formula & space group & system & theory & remark & result & measured \\
\hline
ordered Nb$_{0.4}$Ta$_{0.6}$ & C2/m & - & PBEsol & - & bulk elastic modulus 198 GPa & - \\
Fe$_{3}$Ni$_{3}$SbAs$_{2}$ & P$\bar{6}$2m & - & HSE06 & not the ground state & DOS within ~0.4 eV of E$_{F}$ 0.212 states/eV per atom; spin polarization near E$_{F}$ 19.90 %; maximum spin magnetic moment on a single atom 3.395 μB & - \\
Ba$_{2}$SrCu$_{3}$O$_{6}$ & C2/m & +2.4% biaxial strain in the (100) plane, other dimensions held & PET-OMAD-S (machine-learned potential) & without LO-TO splitting & maximum zone-center phonon frequency (no LO-TO splitting) 384 cm⁻¹ & - \\
SrPdF$_{6}$ & R$\bar{3}$ & - & N12 & - & lowest optical-branch frequency at the BZ center (negative for an imaginary mode) 81.15 cm⁻¹; mean high-frequency relative permittivity 2.414; polarization-averaged long-wavelength refractive index 1.554; birefringence n$_{∥}$ − n$_{⊥}$ relative to the optic axis 0.026 & - \\
Ta2RhCu & P4/mmm & - & PET-OMat-S (machine-learned potential) & - & elastic stiffness c44 100.8 GPa; ν$_{H}$ 0.366; polycrystalline longitudinal sound velocity 4.329 km/s; speed of sound (shear waves, polycrystal) 1.991 km/s; Debye temperature (elastic) 267.8 K & - \\
V2MoTe6 & C2/m & -1.5% uniaxial strain along [010] & rVV10 & doubtful & DOS within ~0.2 eV of E$_{F}$ 0.476 states/eV per atom & - \\
Ca$_{2}$BN$_{2}$H & R$\bar{3}$m & - & HSE06 & - & average volume per atom 16 Å3/atom & Ca2BN2H (Pnma): volume 14.04 Å³/atom (diffraction) \\
BaMgO2 & Pnma & - & LDA & doubtful: it includes the strain energy of another functional's geometry & relative energy vs. the P4/nmm polymorph 54.89 meV per atom & - \\
CsInCl$_{3}$ & R$\bar{3}$ & - & PBEsol & - & E$_{form}$ -1.5 eV per atom & - \\
zinc-blende Sn$_{0.5}$Ge$_{0.5}$ & - & +4.5% biaxial strain in the (001) plane & LDA & - & DOS within ~0.2 eV of E$_{F}$ 0.090 states/eV per atom; elastic strain energy 26.56 meV per atom; mean biaxial stress (tension positive) 3.304 GPa & - \\
Mg4ZnS2Te2Se & Cm & - & DD-r2SCANH & - & computed band gap E$_{g}$ 3.6 eV & - \\
Pb2Sn2Se2TeS & Cm & -1.6% uniaxial strain along [010] & r2SCAN & doubtful: the cells may differ in a second way, such as a distortion that only some of them made, so their differences needn't come from the stated change & elastic strain energy 1.961 meV per atom; uniaxial stress (+ tensile, − compressive) -0.981 GPa & - \\